Crystal & Symmetry & Case & Theory & Remark & Mean atomic volume [Å^3/atom] & experiment \\
\hline
I3 K2 Na1 & P-3m1, #164 & - & vdW-DF2 & - & 42 & - \\
4H-Ge & P63/mmc & +1.2% biaxial strain in the (11-20) plane & GFN1-xTB (tight binding) & - & 25 & unstrained Ge (Fd-3m): volume 22.64 Å³/atom (298 K, diffraction) \\
Li3 Te4 V1 & P-43m, #215 & - & DFT (PBEsol) & doubtful: two programs disagree under PBEsol & 34 & - \\
C2 Cl4 S2 & P21/c, #14 & - & HSE06+D3(BJ) & - & 22 & - \\
Al4 Lu1 Y3 & Im-3m, #229 & - & hybrid DFT (HSE06) & - & 23 & - \\
La1 Pt2 Ti1 Zn1 & I-4m2, #119 & - & DFT (r2SCAN) & - & 20 & - \\
Hf2 N6 Ti3 V1 & P-3m1, #164 & - & PET-MAD-S 1.6 (machine-learned potential) & - & 10 & - \\
wurtzite GaN & P63mc & -1.2% uniaxial strain along [1-100] & Tersoff (force field) & - & 11 & unstrained GaN (P63mc): volume 11.52 Å³/atom (diffraction) \\
Al1 Hf2 Ni2 Sb1 & I-42d, #122 & - & SevenNet-l3i5 (machine-learned potential) & - & 18 & - \\
Al4NAs3 & Amm2 & +0.5% biaxial strain in the (001) plane & mBEEF & - & 19 & - \\
C1 Fe1 Y2 Zn1 & P4/mmm, #123 & - & DFT (r2SCAN) & - & 18 & - \\
Li2 S1 Se2 Si1 & Imm2, #44 & - & DFT (PBEsol) & - & 21 & - \\
C1 Fe2 Ga2 Y1 & P4/mmm, #123 & - & DFT (r2SCAN) & - & 13 & - \\
Ge2 In3 Rh1 Zr3 & P-62m, #189 & - & PET-MAD-S 1.6 (machine-learned potential) & - & 19 & - \\
Ba3 Ge1 O1 & Imma, #74 & - & HISS+SOC & - & 31 & - \\
SrO (strontium oxide) & P63/mmc, #194 & initial structure: P63/mmc & rigid-ion Morse (force field) & - & 21 & SrO (Fm-3m): volume 17.19 Å³/atom (298 K, diffraction) \\